Calculated properties

When K3Ru4P4 (I4/mmm) is calculated with DFT-r2SCAN, the mass per unit volume is 3.99 g cm⁻³, the E_coh is 4.46 eV/atom and the D(E_F) is 0.39 per eV per atom.

We ran an optimally tuned hybrid (PBE-based, with a spin-orbit correction) on chalcopyrite AgAlS2 (I-42d) and found that its calculated E_g,dir − E_g,fund (OT hybrid functional) is 0.00 eV.

When CaYAlO4 (Cmc21) is calculated with DFT-r2SCAN, the enthalpy of formation is -3.50 eV/atom.

We ran r²SCAN+U on FeTi2VO7 (Cc) and found that its maximum atomic magnetic moment μ_max is 3.84 Bohr magnetons, its magnetic polarization J is 0.00 T and its energy of the lowest non-ferromagnetic order relative to the ferromagnetic state is -80 meV per magnetic atom.

When HfOs2 (Fd-3m) is calculated with DFT-PBE, the V/N is 16.8 Å³ per atom.

When cubic Rb2KInF6 is calculated with DFT-PBE, the V/N is 20.1 Å³ per atom. As measured, Rb2KInF6 (Fm-3m) has a volume of 18.78 Å³/atom (298 K, diffraction).

We ran r²SCAN+U on CoF3 (C2/c) and found that its largest altermagnetic splitting between spin-up and spin-down bands is 0.26 eV, its avg. altermagnetic splitting ΔE_avg is 0.056 eV and its energy by which the lowest altermagnetic ordering is favored over its best non-AM competitor is 29.3 meV per magnetic atom.

We ran r²SCAN+rVV10 on KAgCoTe2 (Cccm) and found that its mass per unit volume is 5.48 g cm⁻³, its energy above the convex hull of competing phases is 60 meV per atom and its E_coh is 3.26 eV/atom.